First-principles data

Calculations on LaAlSi in I41md (-1% biaxial strain in the (001) plane) with PET-OMat-S (machine-learned potential) (remark: without LO-TO splitting) yield a highest zone-center phonon of 407 cm-1. Measurements on unstrained LaAlSi (body-centered tetragonal, LaPtGe-type, I41md) find a highest zone-centre phonon of 422 cm⁻¹ (single crystal, 300 K, polarized Raman spectroscopy).

Calculations on Nb2MgSr3O9 in P-3m1, trigonal with GGA-PBE (remark: without LO-TO splitting) yield a highest zone-center phonon of 815 cm-1.

With GFN1-xTB (tight binding), we obtain for a free-standing 2D crystal of MoSSe (-2% biaxial strain in its plane) (remark: without LO-TO splitting) a highest zone-center phonon of 386 cm-1.

With MACE-MPA-0 (machine-learned potential), we obtain for Li16Ta2As8O in R-3 (remark: without LO-TO splitting) a highest zone-center phonon of 396 cm-1.

Calculations on HgZn3S3Se in P3m1 with MACE-MPA-0 (machine-learned potential) (remark: without LO-TO splitting) yield a highest zone-center phonon of 309 cm-1.

With GGA-PBEsol, we obtain for NbV in P21/m, monoclinic (remark: without LO-TO splitting) a highest zone-center phonon of 242 cm-1.

Calculations on antifluorite K2O in Fm-3m, cubic (+1.6% uniaxial strain along [111], other dimensions held) with LDA (remark: without LO-TO splitting) yield a highest zone-center phonon of 235 cm-1.

Calculations on SnHf2GeO8 in Cmm2, orthorhombic with GGA-PBEsol (remark: without LO-TO splitting) yield a highest zone-center phonon of 789 cm-1.

With GGA-PBEsol, we obtain for PbZr in Pm-3m, cubic (on the lattice of LiPb) (remark: without LO-TO splitting) a highest zone-center phonon of 168 cm-1.

With GGA-PBEsol, we obtain for CuAu-I ordered GaInAs2 (at 1.5 GPa) (remark: without LO-TO splitting) a highest zone-center phonon of 246 cm-1.

Calculations on GaIn2LuO6 in R3, rhombohedral with MACE-MPA-0+D3(BJ) (machine-learned potential) (remark: without LO-TO splitting) yield a highest zone-center phonon of 605 cm-1.

Calculations on AgAsO3 in R3m, rhombohedral with GGA-PBE (remark: doubtful: it relaxed to a cell whose proportions differ from the given one's by over 8%; without LO-TO splitting) yield a highest zone-center phonon of 828 cm-1.

With r²SCAN, we obtain for thortveitite-type Sc2Si2O7 (remark: without LO-TO splitting) a highest zone-center phonon of 1160 cm-1.

With GFN1-xTB (tight binding), we obtain for Cu4Br3Cl in Pm-3m, cubic (remark: without LO-TO splitting) a highest zone-center phonon of 175 cm-1.

Calculations on wurtzite AlP in P63mc (+2% biaxial strain in the (0001) plane) with MACE-MPA-0 (machine-learned potential) (remark: without LO-TO splitting) yield a highest zone-center phonon of 388 cm-1.

Calculations on CuCoW6 in Pm-3, cubic with EAM (force field) (remark: without LO-TO splitting) yield a highest zone-center phonon of 303 cm-1.

Calculations on WO3 in Pm-3m, cubic (+3% uniaxial strain along [111]) with GGA-PBE (remark: without LO-TO splitting) yield a highest zone-center phonon of 579 cm-1.

With PET-OMAD-S (machine-learned potential), we obtain for CdMgTe2 in P4/mmm, tetragonal (remark: without LO-TO splitting) a highest zone-center phonon of 162 cm-1.

With SevenNet-l3i5 (machine-learned potential), we obtain for Cu2NbN2Br in P-6m2 (remark: without LO-TO splitting) a highest zone-center phonon of 497 cm-1.

With GGA-PBEsol, we obtain for chalcopyrite ZnSiAs2 in I-42d, tetragonal (remark: without LO-TO splitting) a highest zone-center phonon of 392 cm-1.

With MACE-MPA-0 (machine-learned potential), we obtain for Ni3Pd2Pt3Si4 in Pm, monoclinic (remark: without LO-TO splitting) a highest zone-center phonon of 410 cm-1.

With PET-MAD-S 1.6 (machine-learned potential), we obtain for CdBaF2Cl2 in R-3m, rhombohedral (remark: without LO-TO splitting) a highest zone-center phonon of 255 cm-1.

Calculations on HfSiO4 in Cmmm, orthorhombic with PET-MAD-S 1.6 (machine-learned potential) (remark: without LO-TO splitting) yield a highest zone-center phonon of 877 cm-1. In the lab, HfSiO4 (I41/amd) shows a highest zone-centre phonon of 1018 cm⁻¹ (Raman spectroscopy).

With PET-OMAD-S+D3(BJ) (machine-learned potential), we obtain for Ga2SeS in P21/m, monoclinic (remark: without LO-TO splitting) a highest zone-center phonon of 341 cm-1. When GaSe0.5S0.5 (alloy, layered hexagonal, P63/mmc) is measured, the highest zone-centre phonon is 340 cm⁻¹ (Raman spectroscopy).

With SevenNet-0 (machine-learned potential), we obtain for Pb3CaBa2O9 in P-3m1, trigonal (remark: without LO-TO splitting) a highest zone-center phonon of 611 cm-1.

With GFN1-xTB (tight binding), we obtain for B2NP in P3m1, trigonal (+2% biaxial strain in the (11-20) plane, other dimensions held) (remark: without LO-TO splitting) a highest zone-center phonon of 896 cm-1.

Calculations on B20 RuGe in P213, cubic (+1.5% biaxial strain in the (001) plane) with MACE-MPA-0+D3(BJ) (machine-learned potential) (remark: without LO-TO splitting) yield a highest zone-center phonon of 287 cm-1.

With rigid-ion Morse (force field), we obtain for cubic perovskite TiBaO3 (+2% biaxial strain in the (001) plane) (remark: without LO-TO splitting) a highest zone-center phonon of 645 cm-1. Measurements on unstrained TiBaO3 (P4mm) find a highest zone-centre phonon of 519 cm⁻¹ (polycrystal, Raman).

Calculations on ZnHgTe2 in P3m1, trigonal (+1.5% uniaxial strain along [0001], other dimensions held) with PET-OMat-S (machine-learned potential) (remark: without LO-TO splitting) yield a highest zone-center phonon of 155 cm-1.

With PET-OMat-S (machine-learned potential), we obtain for AlAgCoAs in Pm, monoclinic (remark: without LO-TO splitting) a highest zone-center phonon of 323 cm-1.

With PET-MAD-S 1.6 (machine-learned potential), we obtain for TiHfO4 in I-4m2, tetragonal (+1.5% biaxial strain in the (001) plane, other dimensions held) (remark: without LO-TO splitting) a highest zone-center phonon of 632 cm-1.

Calculations on MnS in Fm-3m with LDA (remark: without LO-TO splitting) yield a highest zone-center phonon of 277 cm-1. Experimentally, MnS (rock salt, Fm-3m) has a highest zone-centre phonon of 185 cm⁻¹ (infrared reflectance).